| crystal | symmetry | method | remark | V/N [Å³/atom] | expt. |
|---|---|---|---|---|---|
| YSeF | P63/mmc | HSE06 | - | 18.2 | YSeF (Pnma): volume 21.28 Å³/atom (diffraction) |
| Cs2KRbAs6 | Fmm2 | LDA | - | 33.6 | - |
| InGa6P3NSb3 | Cm | PBEsol | - | 22.4 | - |
| ScAgSe2 | P212121 | r2SCAN | - | 22.3 | - |
| Hf2VS2Se4 | Cm | rev-vdW-DF2 | - | 22.2 | - |
| CuAlSe2 | C2 | r²SCAN+D3(BJ) | - | 21.1 | CuAlSe2 (I-42d): volume 21.54 Å³/atom (diffraction) |
| Li2ThBr6 | P-31m | r²SCAN+rVV10+SOC | - | 29.2 | - |
| TiVWFe7Co2 | Cm | PET-OMat-S (machine-learned potential) | - | 11.4 | - |
| RbK2Cl3 | Immm | PBEsol | - | 31.7 | - |
| AgAu5Cu | Imm2 | EAM (force field) | - | 16.2 | - |
| Ni5AlS2 | I4/mmm | rev-vdW-DF2 | - | 13.5 | - |
| CuAgBiO4 | P-1 | r2SCAN | doubtful | 12.5 | - |
| Sr2Ba3CdPb2Te8 | C2/m | SevenNet-l3i5 (machine-learned potential) | - | 38.9 | - |
| Lu8O8H3F5 | R3m | SevenNet-l3i5 (machine-learned potential) | - | 12.3 | - |
| Fr2KAlCl6 | Fm-3m | PBEsol | - | 29.8 | - |
| CaMgSe2 | Amm2 | PBEsol | - | 27.7 | - |